A (110) surface slab of GaP (around 10 Å in thickness) was studied in PBE, where its electron affinity equals 4.3 eV.
CuInSSe (R3m) was studied in HSE06, where its computed smallest direct gap equals 0.324 eV. Measurements on CuInSSe (I-42d) find a band gap of 1.25 eV (powder, diffuse reflectance).
FeCoNi$_2$ (P4mm) was studied in PBEsol, where its net magnetic moment equals 1.3 μB per atom.
Within PBEsol, AlIn$_2$GaTe$_2$Se$_2$ (C2) (remark: doubtful: the cell and its end members may not have kept one structure) is found to have an energy of mixing from In3GaTe2Se2 and Al3GaTe2Se2 in the C2 structure of 60.51 meV/atom.
Mg3CdO4 (P-43m) was studied in MACE-MPA-0 (machine-learned potential), where its volume equals 13 Å³ per atom.
Within r²SCAN, substitutional niobium on the zirconium site in C15 ZrCo$_2$ (dopant: Nb, 25%) is found to have a density of states within about 0.4 eV of the Fermi level of 1.238 states/eV per atom.
Y$_2$AsPO$_8$ (I-4m2) was studied in LDA, where its volume equals 12 Å³ per atom.
Substitutional lead on the indium site in Y$_2$ScInN$_4$ (I-4m2) (site fraction 1/4) was studied in PBE, where its lattice constant a equals 4.799 Å, its lattice constant c equals 9.589 Å, its mean distance from the doped site to its 6 nearest neighbours equals 2.478 Å and its change in volume per atom equals 1.546 %.
Substitutional hafnium on the scandium site in LiScCoH$_5$ (P4/nmm) (site fraction 1/4) was studied in PBEsol (remark: doubtful), where its net spin moment of the cell equals 0.436 μB and its largest spin moment on one atom equals 0.065 μB.
A (010)-oriented surface of MgSn$_2$O$_3$ (P2$_1$/m) (6.0 Å thick film) was studied in LDA, where its electron affinity equals 3.4 eV.
Within PBE, a neutral silicon antisite on the tin site (8-fold site) in Sn$_2$GeSiO$_8$ (I-4) (supercell size: 24 atoms) is found to have a mean outward shift of the defect site's first shell of neighbours of -0.063 Å and a largest shift of a host atom of 0.411 Å.
Zn substituting for Pt in YPtBi (R3m) (under -1.5% of biaxial strain in the (111) plane, 12.5% Zn) was studied in LDA, where its computed gap between filled and empty levels equals 0.000 eV.
Bi(Mo) (next to 6 Te) in ordered MoS₀.₅Se₀.₅Te (P3m1, no. 156) (1 out of 8) was studied in LDA, where its computed gap between filled and empty levels equals 0.000 eV.
A neutral native arsenic interstitial in InGa$_3$As$_4$ (P-43m) (supercell size: 32 atoms, reference: pure elements) was studied in PBEsol, where its formation energy equals 2.8 eV.
Within HSE06, a (11-20)-oriented surface of Cs$_2$PdC$_2$ (P-3m1) (5.8 Å thick film) is found to have an ionization potential of 2.0 eV.
Within HSEsol, a (100)-oriented surface of In$_3$NAs$_2$ (I-4m2) (8.1 Å thick film) (remark: doubtful: the step to a band edge, which was taken from another method's bands, may not hold here) is found to have a work function of 5.0 eV.
Cd$_2$Sn$_2$AsP$_3$ (C2) was studied in r²SCAN, where its formation energy equals -0.2 eV per atom.
Ge$_2$Si$_3$ (C2/m) was studied in GFN1-xTB (tight binding), where its computed widest gap near the Fermi level equals 0.354 eV and its computed gap between filled and empty levels equals 0.354 eV.
Within PBEsol, a (010)-oriented surface of Ti$_2$HfCN$_2$ (Immm) (4.4 Å thick film) is found to have a surface energy of 1.7 J/m².
Within PBEsol, Zn$_2$HfSnO$_6$ (R3) is found to have a volume of 11 Å³ per atom.
A (11-20)-oriented surface of NiPd (R-3m) (6.6 Å thick film) was studied in PBE, where its net magnetic moment equals 0.5 μB per atom.
The (110) surface of CoAgAl2 (P4/mmm) (8.1 Å film) was studied in LDA, where its density of states within about 0.2 eV of the Fermi level equals 0.496 states/eV per atom.
Cu substituting for Zn in MgZnO2 (P3m1) (1 in 9) was studied in PBEsol, where its net spin moment of the cell equals 0.999 μB and its largest spin moment on one atom equals 0.576 μB.
Within PBE, TiHfCN (P4/mmm) is found to have an elastic constant C13 of 105.8 GPa, an elastic constant C33 of 520.8 GPa and an elastic constant C44 of 168.1 GPa.